Task: estimate the DFT-HSE06 result for MgAg2GeSe4 (I-4) (-0.8% uniaxial strain along [100]) (remark: without LO-TO splitting).
Answer: highest zone-center phonon frequency 278 cm-1

Q: What does optB86b-vdW give for TiIr (Cmmm) (biaxially strained by +0.75% in the (001) plane)?
A: The volume is 15.0 Å³/atom.
Measurements on unstrained TiIr (P4/mmm) find a volume of 15.21 Å³/atom (diffraction).

Q: What does N12 give for ZnV<sub>4</sub>GaC<sub>2</sub> (P-6m2) (lattice parameters set to MgV<sub>4</sub>GaC<sub>2</sub> values)?
A: The calculated band gap is 0.00 eV.

Q: What does DFT-PBEsol give for Sc<sub>2</sub>SeO (R-3m)?
A: The lowest optical phonon at the zone centre (negative if imaginary) is 188.3 cm⁻¹.